Simulation summary

yttrium oxychloride (YOCl) [P2_13, cubic] by r2SCAN+rVV10 -> volume 17.9 Å³ per atom [experiment: YOCl (P4/nmm): volume 16.75 Å³/atom (diffraction)]
Ba2PdTe [R-3m, rhombohedral] by r2SCAN+rVV10 -> volume 38.4 Å³ per atom
CaCrF6 [R-3, rhombohedral] by r2SCAN+U -> volume 14.3 Å³ per atom [experiment: volume 14.54 Å³/atom (diffraction)]
NaMnCrO4 [Imma] by r2SCAN+U -> volume 10.7 Å³ per atom
CsVOF3 [P4mm, tetragonal] by r2SCAN+rVV10 -> volume 16.4 Å³ per atom [experiment: CsVOF3 (Pbam): volume 17.16 Å³/atom (150 K, diffraction)]
In(TeO3)Br [P2_1/c, monoclinic] by r2SCAN+rVV10 -> volume 17.2 Å³ per atom
CrBO3 [R-3c] by PBE -> volume 8.8 Å³ per atom [experiment: volume 8.59 Å³/atom (diffraction)]
Na2FeNS [I2_12_12_1, orthorhombic] by r2SCAN -> volume 16.2 Å³ per atom
Ni4TiGeO8 [F-43m, cubic] by r2SCAN+U -> volume 10.2 Å³ per atom
LiScAsH [P-6m2, hexagonal] by PBE -> volume 12.8 Å³ per atom
CsAgO [Cmcm, orthorhombic] by r2SCAN -> volume 30.0 Å³ per atom [experiment: CsAgO (I4/m): volume 27.01 Å³/atom (diffraction)]
Na3(HSO4)(SO4)·2H2O [P1, triclinic] by r2SCAN -> volume 11.3 Å³ per atom
LiErPtSn [P63mc] by PBE -> volume 19.4 Å³ per atom
thallium metavanadate (TlVO3) [Pbcm, orthorhombic] by r2SCAN+rVV10 -> volume 16.1 Å³ per atom
lanthanum cobalt oxide (LaCoO3) [P-1, triclinic] by r2SCAN -> volume 11.4 Å³ per atom [experiment: LaCoO3 (Pm-3m): volume 11.15 Å³/atom (diffraction)]
Ni5CuB4 [C2/m, monoclinic] by PBE -> volume 8.8 Å³ per atom
ScTaC2 [R-3m] by r2SCAN -> volume 11.7 Å³ per atom
Sr7V2O10 [I4/mmm, tetragonal] by r2SCAN+U -> volume 15.5 Å³ per atom
LiGeI3 [R3m, rhombohedral] by r2SCAN+D4 -> volume 34.8 Å³ per atom
rock-salt strontia [Fm-3m, cubic] by PBE0 -> volume 17.1 Å³ per atom [experiment: volume 14.99 Å³/atom (diffraction)]
BaMn4O8 [I4/m, tetragonal] by r2SCAN -> volume 10.9 Å³ per atom
SmNi2Ge2 [I4/mmm, tetragonal] by PBE -> volume 16.7 Å³ per atom
LaLu2Pt2 [P3m1] by r2SCAN -> volume 24.9 Å³ per atom
lithium iron silicate (Li2FeSiO4) [I-4, tetragonal] by r2SCAN+U -> volume 10.4 Å³ per atom [experiment: Li2FeSiO4 (Pmn21): volume 10.44 Å³/atom (diffraction)]
BaErAgSe3 [Cmcm] by r2SCAN -> volume 26.8 Å³ per atom
ScNi2Ge [P6_3/mmc, hexagonal] by r2SCAN -> volume 14.1 Å³ per atom
Rb2CoS2 [Ibam, orthorhombic] by PBE -> volume 28.6 Å³ per atom
Pd2PtCu [Cmmm, orthorhombic] by r2SCAN -> volume 14.3 Å³ per atom
LiCuFe2Te4 [I-42m, tetragonal] by r2SCAN+rVV10 -> volume 27.0 Å³ per atom
UMn2P2 [Pnma, orthorhombic] by PBE -> volume 15.3 Å³ per atom
copper tungsten sulfide (Cu2WS4) [P-42m, tetragonal] by r2SCAN+rVV10 -> volume 21.5 Å³ per atom
SbOF3 [I-43m, cubic] by r2SCAN+D4 -> volume 13.7 Å³ per atom